First-principles data

orthorhombic vanadium hemicarbide; r2SCAN meta-GGA; theoretical density: 5.84 g/cm3; energy relative to competing phases: 9 meV per atom; cohesive energy of the solid: 6.22 eV/atom; N(EF): 0.46 per eV per atom; vs experiment: V2C (hexagonal L'3, P63/mmc): density = 5.62 g/cm³ (calculated from lattice constants, X-ray density)
Pb3Fe2F12 (P-1); r2SCAN+U; ΔHf: -2.6 eV/atom
silicon monotelluride (SiTe) (R-3m), (0001) slab; r2SCAN+rVV10; vacuum work function: 3.9 eV
Rb5Au2Bi (I4/mcm); HSE06 hybrid DFT; calculated band gap Eg: 0.2 eV
perovskite CaTcO3(010); r2SCAN meta-GGA; surface energy per unit area: 1.5 J/m2
arsenic(III) selenide (As2Se3) (C2/m); an optimally tuned hybrid (PBE-based, with a spin-orbit correction); offset of the lowest direct gap above the band gap, calculated with the optimally tuned hybrid: 0.02 eV
beta-arsenic(III) telluride; vdW-DF-cx; ΔHf: 0.0 eV/atom; vs experiment: As2Te3 (C2/m): formation enthalpy = -37.656 kJ/mol (298.15 K)
Hf5Ga3 (I4/mcm); r2SCAN meta-GGA; cell volume per atom: 19 Å³/atom; vs experiment: Hf5Ga3 (P63/mcm): volume = 19.48 Å³/atom (diffraction)
La2Co2Rh3B4 (Fmmm), (011) surface; r2SCAN meta-GGA; surface energy per unit area: 1.9 J/m2
Ag3PSe4 (Pmn21); HSE06 hybrid DFT; calculated band gap Eg: 1.4 eV
Li2HgSnSe4(001) (I-42m); r2SCAN+rVV10; surface energy per unit area: 0.5 J/m2
Rb2MoS4 (Pnma), (001) surface; r2SCAN+rVV10; surface energy per unit area: 0.2 J/m2
YAlS3 (Ama2); diffusion Monte Carlo on cohesion (with LDA's fixed nodes); diffusion Monte Carlo cohesive energy: 5.17 eV/atom
SrV4O9 (P4/n); r2SCAN meta-GGA; ΔHf: -2.8 eV/atom
Ti3Ta2C5 (C2/m); r2SCAN meta-GGA; cell volume per atom: 11 Å³/atom
AlCrCl6 (C2); r2SCAN meta-GGA; ΔHf: -1.7 eV/atom
CaSnSe2(110) (P4/mmm); r2SCAN+rVV10; ionisation energy: 3.6 eV
Cu2BeGeS4 (I-42m); r2SCAN meta-GGA; theoretical density: 4.08 g/cm3; energy relative to competing phases: 26 meV per atom; cohesive energy of the solid: 4.00 eV/atom
CaAu3Si (P4/nmm); r2SCAN meta-GGA; ΔHf: -0.6 eV/atom
Nb4GaC2 (P63/mmc); r2SCAN meta-GGA; ΔHf: -0.5 eV/atom
ullmannite-type PdSbS (P213); r2SCAN meta-GGA; cell volume per atom: 20 Å³/atom
Sr3Cu2O5 (Immm), no spin; r2SCAN meta-GGA; modulus of elasticity in shear: 64 GPa; modulus of elasticity in tension: 162 GPa
MnGa2Al6 (P-62m); r2SCAN meta-GGA; cell volume per atom: 16 Å³/atom
chalcopyrite lithium aluminum ditelluride; HSEsol; cell volume per atom: 29 Å³/atom
K2SrCd2O4 (C2/m); AFQMC on cohesion (against r2SCAN); change in cohesive energy on going from DFT to auxiliary-field QMC: -0.05 eV/atom
SrP (P-62m); r2SCAN+rVV10; K0: 50 GPa
CrMnSi2 (P21), (101) surface; r2SCAN meta-GGA; surface energy per unit area: 2.0 J/m2
LiLa4NiO8 (Cmmm); r2SCAN+U; total magnetic moment per atom: 0.0 μ_B/atom
Sr2Te3 (P-1); HSE06 hybrid DFT; calculated band gap Eg: 1.2 eV
Li2PbSiO4 (I-42m); AFQMC on cohesion (against r2SCAN); change in cohesive energy on going from DFT to auxiliary-field QMC: 0.08 eV/atom
Ce2Ru2In (Cmmm); r2SCAN meta-GGA; calculated band gap Eg: 0.0 eV
BaYCuTe3(130) (Cmcm); r2SCAN+rVV10; surface energy per unit area: 0.5 J/m2